DFT results

Within WC, Mg$_{2}$SiO$_{4}$ [Fd$\bar{3}$m] (+2.4% uniaxial strain along [001], other dimensions held) is found to have a calculated E$_{g}$ (direct) of 4.559 eV. In the lab, unstrained Mg2SiO4 (forsterite, olivine, Pnma) shows a band gap of 8.8 eV (approximate). hcp Sc [P63/mmc] (at 2 GPa) was studied in LDA, where its calculated E$_{gap}$ equals 0.00 eV. When Sc (P63/mmc) at ambient pressure is measured, the band gap is 0 eV (a metal, no gap). Within LAK, Al$_{3}$AsSb$_{2}$ [P3m1] (+3% uniaxial strain along [0001], other dimensions held) is found to have an electron effective mass of 0.12 m_e. tetragonal TiPbO$_{3}$ [P4mm] (+1% biaxial strain in the (001) plane) was studied in PBEsol, where its K$_{0}$ equals 87 GPa. Experimentally, unstrained TiPbO3 (P4mm) has a bulk modulus of 81.56 GPa. Within PBE, TaZn2 [Fd-3m] is found to have a V/N of 14.8 Å^3/atom. NbTiN$_{2}$ [P$\bar{6}$m2] (on the lattice of TiMoN2) was studied in r2SCAN, where its basal-plane ρ$_{e}$-ph at room temperature equals 40.06 μΩ-cm, its phonon-limited electrical resistivity ρ$_{c}$ at room temperature equals 74.35 μΩ-cm, its λ equals 0.616 and its electronic mean free path at room temperature equals 3.283 nm. Within PBEsol, ordered Zr$_{0.5}$Hf$_{0.5}$N [P$\bar{6}$m2] is found to have an ab-plane ρ × λ of 27.18 10⁻¹⁶ Ω m², a ρ × λ parallel to the c axis of 6.445 10⁻¹⁶ Ω m², a polycrystalline Poisson's ratio ν (Hill average) of 0.250, a speed of sound (longitudinal, polycrystalline) of 6.770 km/s, a transverse sound velocity v$_{t}$ of the polycrystalline aggregate of 3.907 km/s and a Debye temperature derived from elastic moduli of 570.5 K. Sb$_{2}$Al$_{2}$P$_{3}$As [P3m1] was studied in LDA, where its near-Fermi-level density of states (DOS, window half-width ≈ 0.2 eV) equals 0.371 states/eV per atom. Rh$_{2}$Sr [Fd$\bar{3}$m] was studied in PET-OMAD-S (machine-learned potential), where its speed of sound (longitudinal, polycrystalline) equals 4.566 km/s, its transverse sound velocity v$_{t}$ of the polycrystalline aggregate equals 2.229 km/s and its Debye temperature derived from elastic moduli equals 282.4 K. When it is measured, the Debye temperature is 250 K (cubic Laves phase C15 (MgCu2 type), ceramic, calorimetric, specific heat). sinoite (Si$_{2}$N$_{2}$O) was studied in PBEsol, where its minimum optical phonon frequency ω$_{min}$ at the Γ point (imaginary modes negative) equals 175.5 1/cm, its Tr(κ$_{L}$)/3 at room temperature equals 77.15 W/m-K and its mean κ$_{lat}$ of the monoisotopic crystal at room temperature equals 78.33 W/m-K. Within LAK, LiO$_{3}$Br [R3m] is found to have a hole conductivity effective mass (directional harmonic mean) of 1.000 m_e. face-centered cubic Ag was studied in PBEsol, where its V/N equals 16.7 Å^3/atom. When it is measured, the volume is 17.06 Å³/atom (diffraction). Within PBE, ordered Cs$_{0.5}$Rb$_{0.5}$F [P4/mmm] is found to have a V/N of 26.9 Å^3/atom. TiAgAl2 [P-6m2] was studied in PBEsol, where its ρ(300 K) equals 23.3 μΩ-cm. Within PBEsol, Nb$_{2}$TiCN$_{2}$ [P$\bar{6}$m2] (remark: without LO-TO splitting) is found to have a highest phonon wavenumber at q = 0 (without LO–TO splitting) of 672 1/cm. ScGaAlN3 [I4mm] (+3% shear strain between [110] and [001]) was studied in SCAN, where its calculated E$_{g}$ (direct) equals 1.207 eV.